Calculated properties

crystal, space group, system, method, remark, volume [Å³/atom], experiment
HgZnSSe, P3m1, -, r2SCAN meta-GGA, -, 24.4, -
hexagonal close-packed zirconium, -, -, PET-OMAD-S (machine-learned potential), -, 22.5, volume 23.28 Å³/atom (diffraction)
orthorhombic SiSe2, Ibam, -, PBEsol+D3(BJ), doubtful: it relaxed to a cell whose proportions differ from the given one's by over 8%, 24.6, volume 28.28 Å³/atom (diffraction)
intermetallic Fe2Pt3PdNi2, Pmm2, -, DFT (PBE), -, 13.7, -
CdHgAs4 (cadmium mercury arsenide), F222, "superlattice, 1/1 stacking", DFT (PBEsol), -, 24.9, -
HfTiC2, P4/mmm, -, DFT (PBE), -, 11.5, -
intermetallic MnFeNi, I4mm, -, PET-OMat-S (machine-learned potential), not the ground state, 11.3, -
HfZrSn2O8 (hafnium zirconium tin oxide), P-1, "superlattice, 1/1 stacking", DFT (PBEsol), -, 12.4, -
PdRh, Pmmn, 2 + 2 superlattice, PET-OMAD-S (machine-learned potential), -, 14.0, -
cubic cesium tin bromide, Pm-3m, -, PET-MAD-S 1.6 (machine-learned potential), -, 39.5, -
InAl3As2P2, Amm2, "superlattice, 3/3 stacking", GFN1-xTB (tight binding), -, 22.6, -
Ti2Mo2CN3, P3m1, -, DFT (PBEsol), -, 9.8, -
intermetallic TaRuRhCo, Pmmm, -, SevenNet-0 (machine-learned potential), -, 14.0, -
intermetallic CdAg, P-6m2, "superlattice, 1/1 stacking", DFT (PBE), -, 19.6, CdAg (Pm-3m): volume 18.46 Å³/atom (diffraction)
HgZnTeSe, R3m, -, DFT (PBEsol), -, 28.3, -
Al2AsP, P-4m2, "superlattice, 4/4 stacking", DFT (PBEsol), -, 21.7, -
InAlAsBi, Pmm2, -, BLYP+D3(BJ), -, 30.2, -
HfZrCr2C2N2, P3m1, "superlattice, 2/2 stacking", MACE-MPA-0 (machine-learned potential), -, 10.5, -
intermetallic AgLi2Bi, Fm-3m, -, PET-MAD-S 1.6 (machine-learned potential), doubtful: the cell's symmetry or starting geometry may have kept it from a lower structure, 18.6, AgLi2Bi (F-43m): volume 19.10 Å³/atom (diffraction)
MoWS2Se2, P3m1, "superlattice, 2/2 stacking", PBE+D3(BJ), -, 18.5, -
intermetallic Cu4CoNiSn2, Amm2, "superlattice, 1/1 stacking", DFT (PBE), -, 13.9, -
3R-tungsten disulfide, R3m, -, PET-OMat-S+D3(BJ) (machine-learned potential), -, 17.6, volume 17.74 Å³/atom (diffraction)
In3GaTe2Se2, P3m1, -, r2SCAN+D3(BJ), -, 31.4, -
LaYH2O4, P-1, 2 + 2 superlattice, MACE-MPA-0 (machine-learned potential), -, 12.5, -